Computed values

Ir, +3.6% axial strain in the [001] direction
functional: AM05
resistivity times mean free path, ρλ (in the basal plane): 3.852 10⁻¹⁶ Ω m²
resistivity times mean free path, ρλ (along c): 3.488 10⁻¹⁶ Ω m²

L21 ZrNi$_2$Al
functional: PET-OMAD-S (machine-learned potential)
shear modulus (Hill average): 36.93 GPa
Young's modulus (Hill average): 102.5 GPa
elastic constant C11: 203.0 GPa
elastic constant C12: 125.8 GPa
elastic constant C44: 35.84 GPa
Poisson's ratio (Hill average): 0.387

Ba2N (space group R-3m), +1% biaxial strain in the (0001) plane
functional: PBEsol
lattice constant a: 3.967 Å
lattice constant c: 22.36 Å
density: 4.718 g/cm³
mean distance to the nearest neighbour: 2.721 Å
shortest distance from Ba to its first shell of neighbours: 2.721 Å
longest distance from Ba to its first shell of neighbours: 2.721 Å
lab value: unstrained Ba2N (R-3m): a = 4.029, c = 22.425 Å (293 K, diffraction)

SrGaSiH (space group P3m1)
functional: PBEsol on HSE06 bands+SOC
electron mobility at 300 K (mean over directions): 254.7 cm²/(V s)
electron mobility at 300 K (in the basal plane): 328.7 cm²/(V s)
electron mobility at 300 K (along c): 106.6 cm²/(V s)
hole mobility at 300 K (mean over directions): 255.9 cm²/(V s)
hole mobility at 300 K (in the basal plane): 279.0 cm²/(V s)
hole mobility at 300 K (along c): 209.7 cm²/(V s)

tetragonal WCu$_2$Pt (space group P4/mmm)
functional: PET-OMat-S (machine-learned potential)
lowest optical phonon at the zone centre (negative if imaginary): 62.76 cm⁻¹

cubic Mo$_3$Si (space group Pm$\bar{3}$n), lattice parameters set to V$_3$Si values
functional: PBE
density of states within about 0.2 eV of the Fermi level: 0.448 states/eV per atom

rhombohedral TiSiC$_2$ (space group R3m), (0001) in-plane biaxial strain of +1.5%, no out-of-plane cell relaxation
functional: MACE-MPA-0 (machine-learned potential)
energy relative to the unstrained cell: 6.904 meV/atom
mean in-plane stress, positive in tension: 5.987 GPa

Ta2HfC3 (space group I4/mmm)
functional: r2SCAN
elastic constant C33: 674.9 GPa
elastic constant C44: 200.3 GPa
Drude plasma energy (mean over directions): 6.908 eV
Drude plasma energy (in the basal plane): 6.761 eV
Drude plasma energy (along c): 7.192 eV
resistivity times mean free path, ρλ (mean over directions): 9.229 10⁻¹⁶ Ω m²

hexagonal NiSb
functional: r2SCAN
resistivity times mean free path, ρλ (along c): 10.58 10⁻¹⁶ Ω m²

cubic K$_3$AgCl$_4$ (space group Pm$\bar{3}$m)
functional: PBEsol
elastic Debye temperature: 217.3 K

rhombohedral CaCN$_2$ (space group R$\bar{3}$m), biaxially strained by +1.6% in the (0001) plane
functional: r2SCAN
hole mass (harmonic mean over directions): 0.885 m_e
energy relative to the unstrained cell: 2.158 meV/atom
mean in-plane stress, positive in tension: 1.732 GPa

B2 TiRu (space group Pm$\bar{3}$m), (001) in-plane biaxial strain of +1%, no out-of-plane cell relaxation
functional: PBEsol
resistivity times mean free path, ρλ (in the basal plane): 15.08 10⁻¹⁶ Ω m²
resistivity times mean free path, ρλ (along c): 15.02 10⁻¹⁶ Ω m²
energy relative to the unstrained cell: 4.922 meV/atom
mean in-plane stress, positive in tension: 5.409 GPa

cubic Hf$_3$ZrN$_4$ (space group Pm$\bar{3}$m), lattice parameters set to Hf$_3$TiN$_4$ values
functional: LDA
calculated band gap: 0.00 eV

tetragonal CdAs$_2$ (space group I4$_1$22), P = 1.5 GPa
functional: PBE
remark: doubtful: the gap is so narrow that the bands may be inverted
electron effective mass: 0.19 m_e
lab value: CdAs2 (I4122) at ambient pressure: electron mass = 0.2 m_e

tetragonal ZrTa$_2$C$_3$ (space group I4/mmm)
functional: PBEsol
lattice constant a: 3.191 Å
lattice constant c: 13.50 Å
density: 11.82 g/cm³
mean distance to the nearest neighbour: 2.225 Å

tetragonal HfNbTiN$_3$ (space group I4mm)
functional: PET-OMat-S (machine-learned potential)
lowest optical phonon at the zone centre (negative if imaginary): 122.3 cm⁻¹